First-principles data

formula; symmetry; system; experimental value; method; remark; result
WMoRuNi; Pmm2; +1.6% uniaxial strain along [010]; -; r2SCAN meta-GGA; -; volume 14.0 A^3/atom
Cu2AuTe6; P-31m; -; -; HSE06 hybrid DFT; -; computed energy gap 0.00 eV
Co6Al; R-3; at 3 gigapascals; -; MEAM (force field); -; volume 11.4 A^3/atom
NaIn4I5; R-3m; -; -; PBE0; -; computed Eg^dir 2.681 eV
W3Se2Te4; P3m1; -1.6% strain applied along the [1-100] axis; -; rev-vdW-DF2; -; computed Eg^dir 0.539 eV
Eu2STe; Pmc21; -; -; SevenNet-l3i5 (machine-learned potential); -; volume 33.1 A^3/atom
ScVCr2O6; R3; -; -; DFT (PBEsol); not the ground state; maximum site-projected spin moment 2.885 μB
Hf3Ga2; P4/mbm; -; -; HSE06 hybrid DFT; -; volume 19.4 A^3/atom
ordered AlP0.2Sb0.8; I-4; at 1.5 gigapascals; -; HSE06 hybrid DFT; -; "computed Eg^dir 2.119 eV; hole eff. mass (directional harmonic avg.) 0.260 m_e"
Ta9Ir; C2/m; -; -; PET-OMat-S (machine-learned potential); -; frequency of the lowest Γ-point optical mode (negative values denote imaginary frequencies) 90.10 1/cm
Na5FCl4; I4/mmm; -; -; SevenNet-l3i5+D3(BJ) (machine-learned potential); without LO-TO splitting; highest phonon wavenumber at q = 0 (without LO–TO splitting) 245 1/cm
K2TaNbO6; Cm; +2% strain applied along the [001] axis; KTa0.5Nb0.5O3 (alloy): refractive index = 2.275 (film, at 488 nm); r²SCAN+D3(BJ)-ATM; -; "ε∞ (isotropic average) 4.798; polarization-averaged long-wavelength refractive index 2.191"
VO2; Cmcm; biaxially strained by +0.75% in the (001) plane; -; r2SCAN meta-GGA; -; net spin moment 0.33 μ_B/atom
Al5N2As2Sb; Cm; -; -; PET-MAD-S 1.6 (machine-learned potential); -; heat of formation -0.57 eV atom⁻¹
Ba6Se4S; C2/m; biaxially strained by -1% in the (100) plane; -; r2SCAN meta-GGA; -; "largest S–ligand distance in the first coordination shell 3.240 Å; strain along the (100) plane normal 0.831 %"
Mn2Co21B6; Fm-3m; -; -; r2SCAN meta-GGA; -; volume 9.7 A^3/atom
In3GaP4; Amm2; +2.25% biaxial strain in the (001) plane, other dimensions held; -; r2SCAN meta-GGA; -; "average distance from each atom to its closest neighbor 2.498 Å; shortest bond length from P to its first coordination sphere 2.434 Å; largest P–ligand distance in the first coordination shell 2.613 Å"
Rh2Ir3Pt3; C222; -; -; r²SCAN+SOC; -; computed energy gap 0.00 eV
C2Cl4N3P; Cmcm; -; -; r²SCAN+rVV10; -; electron band mass 4.14 m_e
BaSr2Ti3O9; P-3m1; -; -; SevenNet-0 (machine-learned potential); -; heat of formation -3.16 eV atom⁻¹
Cu5SnSi; P4/mmm; -3% strain applied along the [110] axis; -; PET-OMat-S (machine-learned potential); -; volume 14.2 A^3/atom
Ca2PI; P3m1; -; -; DFT (PBEsol); -; "density ρ 3.108 g/cc; average distance from each atom to its closest neighbor 2.898 Å; unit cell dimension a 4.298 Å; unit cell dimension c 7.951 Å; average nearest-neighbor distance at the 6-coordinate P site 2.842 Å"
La3Au2Pb4; C2/m; -; -; r2SCAN meta-GGA; -; heat of formation -0.71 eV atom⁻¹
D023 MnPd3; -; -; volume = 14.83 Å³/atom (diffraction); CHGNet 0.3.0 (machine-learned potential); -; volume 15.2 A^3/atom
Sn3HfSSe7; Cm; -; -; GW (G₀W₀@r²SCAN); -; computed Eg^dir 1.110 eV
Mg3PN3; P6_3/mmc; at 1.5 gigapascals; -; SCAN; -; volume 12.7 A^3/atom
Fe3PtNi4; Pmmm; -; -; r2SCAN meta-GGA; -; "near-Fermi-level density of states (DOS, window half-width ≈ 0.2 eV) 0.655 states/eV per atom; spin polarization around the Fermi energy -55.64 %; maximum site-projected spin moment 3.133 μB"
TiTaCo2Al4; Pmm2; -; -; DFT (PBEsol); -; volume 13.9 A^3/atom
AgAuSnO2; C2/c; -; -; HSE06 hybrid DFT; -; computed Eg^dir 1.769 eV
Ga3Al2N4P; R3m; -; -; WC; -; near-Fermi-level density of states (DOS, window half-width ≈ 0.2 eV) 0.061 states/eV per atom
Ba2CdO3; I4/mmm; -; -; r2SCAN meta-GGA; -; "elastic stiffness coefficient c13 41.75 GPa; elastic stiffness coefficient c33 105.8 GPa; elastic stiffness coefficient c44 25.27 GPa; Hill-averaged Poisson ratio 0.298; longitudinal sound speed in the polycrystalline material 4.076 km/s; polycrystalline transverse sound velocity 2.186 km/s"
SrBPO5; P3221; on the lattice of BaBPO5; -; r2SCAN meta-GGA; -; "average distance from each atom to its closest neighbor 1.642 Å; average nearest-neighbor distance at the 10-coordinate Sr site 2.833 Å"